DFT results

| crystal | space group | system | measured | method | average volume per atom [Å³/atom] |
|---|---|---|---|---|---|
| GaZn$_2$Ir$_6$Hf$_3$ | Immm | - | - | HSEsol | 15 |
| CsRb2WO3F3 | R3 | - | - | PET-OMat-S (machine-learned potential) | 21 |
| Mo$_4$Nb$_7$Ta | I4/mmm | - | - | SevenNet-l3i5 (machine-learned potential) | 17 |
| RhV | P2/m | biaxial ε$_∥$ = +1%, (001) plane | unstrained RhV (P4/mmm): volume = 13.58 Å³/atom (diffraction) | r²SCAN | 14 |
| Cu2SnS3 | Cc | -0.5% uniaxial strain along [001] | unstrained Cu2SnS3 (Cc): volume = 20.06 Å³/atom (293 K, diffraction) | PBEsol | 19 |
| Ga5N2PAs2 | R3m | - | - | LDA | 17 |
| Pt$_4$Ir | I4/m | +2% uniaxial deformation along [110] | - | MACE-MPA-0 (machine-learned potential) | 15 |
| Zr$_2$S | P6$_3$/mmc | +1.5% uniaxial deformation along [0001] | - | PBEsol | 20 |
| CuLuO$_2$ | P6$_3$/mmc | - | - | r2SCAN+D3(BJ)-ATM | 14 |
| CdCs$_2$GeS$_4$ | I-4 | - | - | PBEsol | 30 |
| laitakarite (Bi$_4$Se$_2$S) | - | - | - | HSE06+D3(BJ) | 28 |
| LuOs2Si2 | I4/mmm | - | - | r²SCAN | 16 |
| Hg6SeSTe4 | C2 | - | - | r²SCAN | 31 |
| Pt$_4$Ti | I4/m | - | - | PBEsol | 15 |
| BaS3 | P-421m | - | BaS3 (P21212): volume = 24.16 Å³/atom (diffraction) | MACE-MPA-0+D3(BJ) (machine-learned potential) | 25 |
| Rh$_2$RuTi$_3$ | P4/mmm | - | - | r²SCAN | 15 |
| Ba3PtAu2Sb3 | R32 | - | - | r²SCAN | 31 |
| AlGaAs$_2$ | Pmc2$_1$ | - | - | r²SCAN | 23 |
| Ti2ZrAl6 | P6/mmm | - | - | MS0 | 17 |
| NiAs-type cobalt monosulfide | - | - | volume = 12.66 Å³/atom (diffraction) | HSE03 | 12 |
| Hg$_2$Cd$_2$MgO$_5$ | P1 | - | - | r2SCAN+rVV10 | 16 |
| Ga$_5$In$_3$P$_2$As$_6$ | R3m | biaxial ε$_∥$ = -0.8%, (0001) plane | - | CAM-B3LYP | 24 |
| AlGa$_5$N$_6$ | Cmmm | - | - | PBEsol | 9 |
| NiPdGe | P4/nmm | - | - | SevenNet-l3i5 (machine-learned potential) | 14 |
| SnBaLi$_2$Te$_2$Se$_2$ | Fmm2 | - | - | r²SCAN | 31 |
| SnTiTe | P4/nmm | - | - | PET-OMat-S (machine-learned potential) | 23 |
| Cu$_2$AgI$_4$ | P-42m | - | - | HSE06 | 33 |
| Mo$_2$V | I4/mmm | - | - | r²SCAN | 15 |
| Zn$_4$OTe$_3$ | P-43m | biaxial ε$_∥$ = +3%, (001) plane | - | PET-OMAD-S (machine-learned potential) | 24 |
| ZnHg$_2$CdS$_4$ | Cm | -1% uniaxial deformation along [100] | - | LDA | 23 |
| In$_2$Ag$_2$MgSr | P-3m1 | - | - | PET-MAD-S 1.6 (machine-learned potential) | 25 |
| Ga$_2$Fe$_2$YC | P4/mmm | biaxial ε$_∥$ = -1.5%, (001) plane | - | HSE06 | 13 |